Computed values

- Hg3SnS2Te2 (P4/mmm): PET-OMat-S (machine-learned potential) (remark: without LO-TO splitting) highest Γ-point phonon frequency 150 cm^-1
- Mg2SnGeO6 (R3): MACE-MPA-0 (machine-learned potential) (remark: without LO-TO splitting) highest Γ-point phonon frequency 634 cm^-1
- 2H-CuGaO2 (P63/mmc), +2% biaxial strain in the (0001) plane, other dimensions held: r2SCAN meta-GGA (remark: without LO-TO splitting) highest Γ-point phonon frequency 740 cm^-1 [lab value: unstrained CuGaO2 (rhombohedral delafossite, R-3m): highest zone-centre phonon 729 cm⁻¹ (Raman spectroscopy)]
- Ge3Si (R3m), +1.2% biaxial strain in the (11-20) plane: GFN1-xTB (tight binding) (remark: without LO-TO splitting) highest Γ-point phonon frequency 317 cm^-1
- strontium tin oxide (Imma), -3% biaxial strain in the (001) plane: DFT (PBEsol) (remark: without LO-TO splitting) highest Γ-point phonon frequency 770 cm^-1
- ScAlN2 (R-3m), +2% uniaxial strain along [11-20]: PET-OMat-S (machine-learned potential) (remark: without LO-TO splitting) highest Γ-point phonon frequency 660 cm^-1
- In2GaSb2Bi (Imm2): MACE-MPA-0 (machine-learned potential) (remark: without LO-TO splitting) highest Γ-point phonon frequency 185 cm^-1
- AuBiZr2O6 (P4/mmm): MACE-MPA-0 (machine-learned potential) (remark: without LO-TO splitting) highest Γ-point phonon frequency 686 cm^-1
- CrTi6C4Si (P-6m2): PET-OMat-S (machine-learned potential) (remark: without LO-TO splitting) highest Γ-point phonon frequency 679 cm^-1
- GeSiN2O (Cm), -1.5% biaxial strain in the (001) plane: PET-OMat-S (machine-learned potential) (remark: without LO-TO splitting) highest Γ-point phonon frequency 966 cm^-1
- hexagonal cadmium monosulfide: DFT (PBE) (remark: without LO-TO splitting) highest Γ-point phonon frequency 280 cm^-1 [lab value: CdS (F-43m): highest zone-centre phonon 246 cm⁻¹ (film, 4.1 nm, 100 K, in situ resonant Raman)]
- Ge5Si (P-62m): GFN1-xTB (tight binding) (remark: without LO-TO splitting) highest Γ-point phonon frequency 371 cm^-1
- bismuth orthoniobate (Cmmm): PET-OMAD-S (machine-learned potential) (remark: without LO-TO splitting) highest Γ-point phonon frequency 724 cm^-1 [lab value: BiNbO4 (Pnna): highest zone-centre phonon 894 cm⁻¹ (powder, Raman scattering at room temperature)]
- WMoO6 (P4/mmm): PET-MAD-S 1.6 (machine-learned potential) (remark: without LO-TO splitting) highest Γ-point phonon frequency 941 cm^-1
- WMoS4 (P-6m2), +2.25% biaxial strain in the (0001) plane: optB88-vdW (remark: without LO-TO splitting) highest Γ-point phonon frequency 440 cm^-1
- Sc2InAlN4 (C2/m), +2.4% uniaxial strain along [100], other dimensions held: DFT (PBE) (remark: without LO-TO splitting) highest Γ-point phonon frequency 619 cm^-1
- Sr2ScNbO6 (P4/mmm): MACE-MPA-0 (machine-learned potential) (remark: without LO-TO splitting) highest Γ-point phonon frequency 759 cm^-1
- Ga3Sb2PAs4 (R3m): PET-OMat-S (machine-learned potential) (remark: without LO-TO splitting) highest Γ-point phonon frequency 317 cm^-1
- GeSiO4 (P-42_1m), +1.5% uniaxial strain along [001]: DFT (PBEsol) (remark: without LO-TO splitting) highest Γ-point phonon frequency 869 cm^-1
- wurtzite gallium mononitride: PW91 (remark: without LO-TO splitting) highest Γ-point phonon frequency 679 cm^-1 [lab value: highest zone-centre phonon 692 cm⁻¹ (300 K, inelastic x-ray scattering)]
- ScIn2GaO6 (R3), -1.2% biaxial strain in the (0001) plane: DFT (PBE) (remark: without LO-TO splitting) highest Γ-point phonon frequency 611 cm^-1
- molybdenum(IV) telluride, nanosheet, +1.2% biaxial strain in its plane: DFT-LDA (remark: without LO-TO splitting) highest Γ-point phonon frequency 298 cm^-1
- CdHg3Te4 (P-4m2), +4.5% shear strain between [100] and [001]: WC (remark: without LO-TO splitting) highest Γ-point phonon frequency 157 cm^-1
- Mo2SeTe3 (P3m1), -1% uniaxial strain along [0001]: rVV10 (remark: without LO-TO splitting) highest Γ-point phonon frequency 296 cm^-1
- Co4NiGe10 (I4/mmm): SevenNet-l3i5 (machine-learned potential) (remark: without LO-TO splitting) highest Γ-point phonon frequency 261 cm^-1
- NiClI (R3m), at 4 GPa: PBE+D3(BJ) (remark: without LO-TO splitting) highest Γ-point phonon frequency 238 cm^-1
- tetragonal lanthanum carbide, +1.6% uniaxial strain along [001], other dimensions held: WC (remark: without LO-TO splitting) highest Γ-point phonon frequency 1616 cm^-1
- BiSbS3, sheet, on the lattice of BiSbSe3: DFT (PBEsol) (remark: without LO-TO splitting) highest Γ-point phonon frequency 252 cm^-1
- YLu3Ni4Sb4 (P-43m), at 6 GPa: r2SCAN meta-GGA (remark: without LO-TO splitting) highest Γ-point phonon frequency 237 cm^-1
- C15 YIr2: r2SCAN meta-GGA (remark: without LO-TO splitting) highest Γ-point phonon frequency 221 cm^-1
- SiGe (Pmma): GFN1-xTB (tight binding) (remark: without LO-TO splitting) highest Γ-point phonon frequency 433 cm^-1 [lab value: Si0.5Ge0.5 (diamond-type random alloy, Fd-3m): highest zone-centre phonon 490 cm⁻¹ (film, 300 K, Raman scattering)]
- GaB4P4As (R3m): DFT (PBEsol) (remark: without LO-TO splitting) highest Γ-point phonon frequency 765 cm^-1